Crystal, Space group, Method, Calculated energy gap [eV], lab value
zinc tin oxide Zn4Sn3O10, Pmn21, DD-RSH-CAM with spin-orbit coupling, 3.71, -
TiGeO4, I-4, DFT-HSE06, 6.18, -
In4SeS3, Cc, DD-RSH-CAM with spin-orbit coupling, 2.39, -
CsSiAsTe, P-43m, DFT-r2SCAN, 2.04, -
beryllium tantalum telluride BeTaTe, Cmcm, DFT-r2SCAN, 0.00, -
spinel ZnIn2S4, -, G0W0 with spin-orbit coupling, 2.59, "band gap = 2.4 eV (spinel, 80 K, photoluminescence and resonant Raman)"
CaB2C2, I4/mcm, DFT-HSE06, 1.00, -
indium oxide InO, I4/mmm, r2SCAN+rVV10, 1.13, -
copper tantalum niobium oxide Cu2Ta2Nb2O11, C2/c, r2SCAN+U, 1.65, -
barium lutetium oxide Ba3Lu4O9, R32, DFT-HSE06, 4.70, "Ba3Lu4O9 (R3): band gap = 5.64 eV (powder, diffuse reflectance)"
tetragonal TaO(PO4), -, DD-r2SCANH with spin-orbit coupling, 6.73, -
LiVFeGe, F-43m, DFT-HSE06, 0.00, -